ordered Sc0.25Ga0.5Al0.25N in P-42m, tetragonal by SevenNet-l3i5 (machine-learned potential) -> bulk modulus B 157 GPa
ScAlGaN3 in Cm, monoclinic by SevenNet-l3i5 (machine-learned potential) -> bulk modulus B 162 GPa
ordered Hf0.5Zr0.5WO4 in P2/m, monoclinic by DFT-PBEsol -> bulk modulus B 232 GPa
TiSiO4 in P-421m, on the lattice of GeSiO4 by MACE-MPA-0 (machine-learned potential) -> bulk modulus B 302 GPa
Mg3CdO4 in P2/m by SevenNet-0 (machine-learned potential) -> bulk modulus B 147 GPa
SrCaPBr in P4/mmm, tetragonal by DFT-PBEsol -> bulk modulus B 42 GPa
LaYCu2Sb4 in P4mm by DFT (LDA) -> bulk modulus B 82 GPa
WHfS4 in I-4, tetragonal by MACE-MPA-0 (machine-learned potential) -> bulk modulus B 20 GPa
zincblende InAs by DFT-PBE -> bulk modulus B 48 GPa [measured: bulk modulus 58 GPa]
Ag2Hg in I4/mmm by PET-OMAD-S (machine-learned potential) -> bulk modulus B 92 GPa
SnPb2Ge3 in I-4m2 by DFT-PBE -> bulk modulus B 39 GPa
ordered PdGe0.25Si0.75 in Pm, monoclinic by SevenNet-0 (machine-learned potential) (remark: doubtful: it relaxed to a cell whose proportions differ from the given one's by over 8%) -> bulk modulus B 131 GPa